DFT results

Calculations on PbSn4Se5 (space group I4/mmm) with DFT (PBEsol) yield a cell volume per atom of 27 Å³ per atom.
Calculations on In<sub>3</sub>GaTe<sub>2</sub>Se<sub>2</sub> (space group P3m1) (-1% uniaxial strain along [1-100]) with r2SCAN+D3(BJ) yield a cell volume per atom of 31 Å³ per atom.
Calculations on Pb<sub>2</sub>SbTaO<sub>6</sub> (space group Amm2) with DFT (PBEsol) yield a cell volume per atom of 15 Å³ per atom.
Experiment gives unstrained Nb5N6 (P63/mcm) a volume of 11.02 Å³/atom (diffraction). With MACE-MPA-0 (machine-learned potential), we obtain for Nb<sub>5</sub>N<sub>6</sub> (space group P6<sub>3</sub>/mcm) (-2.4% biaxial strain in the (10-10) plane) a cell volume per atom of 11 Å³ per atom.
With PET-MAD-S 1.6 (machine-learned potential), we obtain for GeSnO<sub>4</sub> (space group Cmmm) a cell volume per atom of 11 Å³ per atom.
As measured, EuMn2Sb2 (P-3m1) at ambient pressure has a volume of 27.71 Å³/atom (diffraction). With PET-OMat-S (machine-learned potential), we obtain for EuMn2Sb2 (space group P3m1) (at 6 GPa) a cell volume per atom of 22 Å³ per atom.
With MACE-MPA-0 (machine-learned potential), we obtain for Zr<sub>2</sub>Ta<sub>3</sub>N<sub>5</sub> (space group R-3m) a cell volume per atom of 11 Å³ per atom.
With r2SCAN meta-GGA, we obtain for CuPt-ordered InGaSb<sub>2</sub> (at 1 GPa) a cell volume per atom of 31 Å³ per atom.
With PBEsol+U, we obtain for VAlO3 (space group R32) (remark: doubtful: the cell isn't fully relaxed) a cell volume per atom of 9 Å³ per atom.
Experimentally, CuSe (P63/mmc) has a volume of 19.31 Å³/atom (diffraction). Calculations on orthorhombic copper(II) selenide with r2SCAN meta-GGA yield a cell volume per atom of 20 Å³ per atom.
Experimentally, Ta3N5 (Cmcm) has a volume of 12.82 Å³/atom (diffraction). Calculations on Ta3N5 (space group Imm2) with r2SCAN meta-GGA yield a cell volume per atom of 12 Å³ per atom.
Calculations on CsCl-type cobalt monosilicide (space group Pm-3m) with DFT-LDA yield a cell volume per atom of 10 Å³ per atom.
Calculations on CuPt-ordered InAlP2 (space group R3m) (-3% biaxial strain in the (0001) plane) with PET-OMAD-S (machine-learned potential) yield a cell volume per atom of 22 Å³ per atom.
With PET-OMat-S (machine-learned potential), we obtain for BaCrSb<sub>2</sub> (space group I4/mmm) (+1.6% uniaxial strain along [001]) a cell volume per atom of 31 Å³ per atom.
As measured, SiC (24-layer polytype, R3m) has a volume of 10.37 Å³/atom (diffraction). With SevenNet-0 (machine-learned potential), we obtain for silicon carbide (SiC) (space group P3m1) a cell volume per atom of 10 Å³ per atom.
With MACE-MPA-0 (machine-learned potential), we obtain for Ag3Pd3Sn2 (space group Pm) (remark: doubtful: it relaxed to a cell whose proportions differ from the given one's by over 8%) a cell volume per atom of 18 Å³ per atom.
Calculations on TaO2F (space group P42/mmc) (at 1.5 GPa) with PET-MAD-S 1.6 (machine-learned potential) yield a cell volume per atom of 15 Å³ per atom.
With PET-MAD-S 1.6 (machine-learned potential), we obtain for Zr<sub>3</sub>PtS<sub>8</sub> (space group R-3m) a cell volume per atom of 23 Å³ per atom.
Calculations on HgZn<sub>3</sub>S<sub>2</sub>Se<sub>2</sub> (space group Cm) (+1.5% uniaxial strain along [100]) with Stillinger-Weber (force field) yield a cell volume per atom of 23 Å³ per atom.
With DFT (PBEsol), we obtain for beta-ThNi<sub>2</sub>P<sub>2</sub> (+1.5% biaxial strain in the (100) plane) a cell volume per atom of 15 Å³ per atom.
In experiments on unstrained Se (P3121), the volume is 27.26 Å³/atom (diffraction). With PBEsol+D3(BJ), we obtain for t-selenium (-2.25% uniaxial strain along [11-20]) (remark: doubtful: it relaxed to a cell whose proportions differ from the given one's by over 8%) a cell volume per atom of 22 Å³ per atom.
In the lab, unstrained PVO4 (Cmcm) shows a volume of 10.65 Å³/atom (diffraction). Calculations on PVO<sub>4</sub> (space group Cmmm) (+2.4% biaxial strain in the (001) plane) with PET-OMat-S (machine-learned potential) yield a cell volume per atom of 9 Å³ per atom.
Calculations on Pt2Cu2InAl (space group P-6m2) with PET-OMat-S (machine-learned potential) yield a cell volume per atom of 15 Å³ per atom.
Calculations on Sn<sub>2</sub>Pb<sub>5</sub>Si (space group P3m1) with PET-OMat-S (machine-learned potential) yield a cell volume per atom of 38 Å³ per atom.
When unstrained TiO2 (P42/mnm) is measured, the volume is 10.41 Å³/atom (diffraction). With DFT-LDA, we obtain for rutile (titanium dioxide) (+3% biaxial strain in the (110) plane) a cell volume per atom of 11 Å³ per atom.
With EAM (force field), we obtain for CoPtCu (space group P3m1) a cell volume per atom of 12 Å³ per atom.
Calculations on α-magnesium bismuthide (space group P-3m1) with DFT (PBE) yield a cell volume per atom of 29 Å³ per atom.
With DFT (PBEsol), we obtain for B20 CoGe (space group P213) (at 4 GPa) a cell volume per atom of 12 Å³ per atom.
With PET-OMat-S (machine-learned potential), we obtain for Hf<sub>3</sub>Ta<sub>3</sub>BC<sub>5</sub> (space group Cm) a cell volume per atom of 12 Å³ per atom.
Calculations on AsTaTe<sub>4</sub> (space group Cmmm) with MACE-MPA-0 (machine-learned potential) yield a cell volume per atom of 30 Å³ per atom.
With r2SCAN meta-GGA, we obtain for HfTiSiGe (space group Pm) (-3% biaxial strain in the (001) plane) a cell volume per atom of 16 Å³ per atom.
Calculations on CoCu<sub>2</sub>Al<sub>2</sub> (space group R3m) with DFT (PBEsol) yield a cell volume per atom of 12 Å³ per atom.